Ge2BiSbTe5 in R3m, As substituting for Te (site 5 of 5), 5% As; r2SCAN+rVV10; lattice constant a 4.203 Å; lattice constant c 53.86 Å; mean distance from the doped site to its 3 nearest neighbours 2.579 Å; change in volume per atom -1.915 %
monoclinic ZrSi$_{2}$ in C2/c, Hf dopant on a Zr site (Hf$_{Zr}$), 1/10 substitution; DFT-PBE; lattice constant a 3.702 Å; lattice constant b 14.77 Å; lattice constant c 3.677 Å; mean distance from the doped site to its 10 nearest neighbours 2.807 Å; change in volume per atom -0.243 %
β-SnF$_{2}$ in P2$_{1}$2$_{1}$2$_{1}$; DFT-PBEsol; lattice constant a 5.039 Å; lattice constant b 5.059 Å; lattice constant c 8.249 Å; density 4.950 g/cm³; mean distance to the nearest neighbour 2.107 Å; shortest distance between two atoms 2.106 Å [experiment: a = 4.989, b = 5.139, c = 8.478 Å (diffraction, on the paper's own axes); SnF2 (monoclinic, C2/c): density 4.85 g/cm³]
Ga3AlP2As2 in P1; DFT-r2SCAN; lattice constant a 3.935 Å; lattice constant b 6.813 Å; lattice constant c 6.814 Å
trigonal ZrWN$_{2}$ in P3, Ti dopant on a Zr site (Ti$_{Zr}$) (3-fold site), 1/9 substitution; DFT-PBEsol; lattice constant a 5.199 Å; lattice constant c 5.820 Å; mean distance from the doped site to its 3 nearest neighbours 2.013 Å; change in volume per atom -0.854 %
cubic MoSi in P2$_{1}$3, Ga dopant on a Si site (Ga$_{Si}$), 25% Ga substitution; DFT-r2SCAN; lattice constant a 4.898 Å; mean distance from the doped site to its 13 nearest neighbours 2.821 Å; change in volume per atom 2.303 %
Fe3O4 in I41/amd, Co substituting for Fe (4-fold site), 1 in 12; DFT-r2SCAN; lattice constant a 5.914 Å; lattice constant c 8.363 Å; mean distance from the doped site to its 4 nearest neighbours 1.932 Å; change in volume per atom 0.330 %
CdZn3O4 in P3m1, Al substituting for Zn (site 2 of 3), 16.7% Al; DFT (LDA); lattice constant a 3.208 Å; lattice constant c 11.16 Å; mean distance from the doped site to its 4 nearest neighbours 1.854 Å; change in volume per atom 0.348 %